Calculated properties

PtCo4Ni3 (#25) by r²SCAN => volume per atom 11.4 Å³/atom
TmMn2Ge2 (#139), -3% isotropic strain within the (110) plane by PBEsol => volume per atom 15.4 Å³/atom
cubic TiS2 (Fd-3m), +2% biaxial strain in the (110) plane by PET-OMAD-S+D3(BJ) (machine-learned potential) => volume per atom 17.8 Å³/atom [expt.: unstrained TiS2 (C2/m): volume 39.12 Å³/atom (diffraction)]
Cd2As3I (#15) by r²SCAN => volume per atom 27.2 Å³/atom [expt.: volume 26.35 Å³/atom (diffraction)]
Rb2KRuF6 (#225) by r²SCAN => volume per atom 17.9 Å³/atom
Ir4Ni (#12), at 8 gigapascals by CHGNet 0.3.0 (machine-learned potential) => volume per atom 13.6 Å³/atom
Ag3TlGa2Te6 (I-4) by PET-OMAD-S (machine-learned potential) => volume per atom 31.4 Å³/atom
P4N6O (#58) by MACE-MPA-0 (machine-learned potential) => volume per atom 13.4 Å³/atom
SnCdSSe (#10), -0.8% isotropic strain within the (001) plane by PBEsol => volume per atom 23.0 Å³/atom
Ca2Si3O8 (#12), +0.5% isotropic strain within the (001) plane by PBEsol => volume per atom 10.5 Å³/atom
NbCo3 (I4/mmm) by MACE-MPA-0 (machine-learned potential) => volume per atom 12.4 Å³/atom
Sc3As2S (#164) by MS1 => volume per atom 19.9 Å³/atom
γ-GaSe, uniaxially strained by +0.5% along [11-20] by rev-vdW-DF2 => volume per atom 25.0 Å³/atom [expt.: unstrained GaSe (P63/mmc): volume 24.13 Å³/atom (diffraction)]
Pd4AuCuSn2 (#47), -4.5% isotropic strain within the (001) plane by LDA => volume per atom 15.1 Å³/atom
La2Pd2In (P4/mbm) by PBEsol => volume per atom 23.9 Å³/atom
Cu6PbWS8 (#216) by PET-OMAD-S (machine-learned potential) => volume per atom 19.6 Å³/atom
Ag4SeF2 (#139) by LDA => volume per atom 19.3 Å³/atom
Cu3Co4Ni5 (#25), at 20 gigapascals by r²SCAN => volume per atom 10.0 Å³/atom
Cs2Ag2HfSe4 (#21) by SCAN => volume per atom 31.6 Å³/atom
BaAu2O2 (I41/amd) by r²SCAN => volume per atom 19.1 Å³/atom
Cs2BaCdAs2 (#115) by PBEsol => volume per atom 36.4 Å³/atom
Sr3TiGeO7 (#107) by r2SCAN+rVV10 => volume per atom 12.4 Å³/atom
WIrNi4 (F-43m) by PBEsol => volume per atom 11.5 Å³/atom
Zr4TiC2Se (#187) by PBEsol => volume per atom 16.5 Å³/atom